compound	space group	method	unit cell dimension a [Å]	length of lattice vector c [Å]	lab value
calcite-type FeBO3	R-3c	DFT-PBEsol	4.612	14.32	a = 4.626, c = 14.493 Å (diffraction)